Computed values

| compound | symmetry | system | measured | functional | calculated direct gap E_g,dir [eV] |
|---|---|---|---|---|---|
| LiCl | Fm-3m, no. 225 | at 3 GPa | LiCl (Fm-3m) at ambient pressure: band gap = 9.4 eV | r2SCAN+D3(BJ) | 8.014 |
| Ga7Te10 | R32, no. 155 | +2.4% uniaxial strain along [1-100] | - | HSE06@PBE | 1.586 |